monoclinic ScGaO3 in #8, -1.6% biaxial strain in the (010) plane by PBE → V/N 11.3 Å^3/atom
cubic BaTiO3 in #221, +0.5% uniaxial strain along [110] by vdW-DF-cx → V/N 12.7 Å^3/atom; vs expt.: unstrained BaTiO3 (Pm-3m): volume 13.61 Å³/atom (diffraction)
monoclinic SnWS2Se2 in #10 by LDA → V/N 20.9 Å^3/atom
monoclinic TiSiO4 in #5 by rigid-ion Morse (force field) → V/N 20.0 Å^3/atom
monoclinic TaWC in #12, -1.2% biaxial strain in the (001) plane by PBE → V/N 13.0 Å^3/atom
TaVN2 in P-6, at 6 GPa by LDA → V/N 9.8 Å^3/atom
monoclinic Au3Ag2Sn in #12 by PBEsol → V/N 17.9 Å^3/atom
tetragonal Fe5Co4Ni in #123 by r²SCAN → V/N 11.5 Å^3/atom
β-Sn3N4 in P63/m, -1% biaxial strain in the (0001) plane by r²SCAN → V/N 16.5 Å^3/atom
3C-GeC by r²SCAN → V/N 11.9 Å^3/atom
L10 CoPt in #123, spins ferromagnetic by PBEsol → V/N 13.0 Å^3/atom; vs expt.: CoPt (P4/mmm): volume 13.34 Å³/atom (diffraction)
hexagonal AuCuV2Se4 in #187, at 15 GPa by PBE → V/N 16.5 Å^3/atom
hexagonal ordered Sn0.5Ge0.5 in #194 by GFN1-xTB (tight binding) (remark: doubtful: it relaxed to a cell whose proportions differ from the given one's by over 8%) → V/N 21.4 Å^3/atom
rhombohedral ScBi2GaO6 in #146 by MACE-MPA-0 (machine-learned potential) → V/N 13.5 Å^3/atom
LuMg3 in Pm-3m by PBEsol → V/N 23.8 Å^3/atom
tetragonal Sr3Cr2O5Br2 in #139 by MACE-MPA-0 (machine-learned potential) → V/N 17.9 Å^3/atom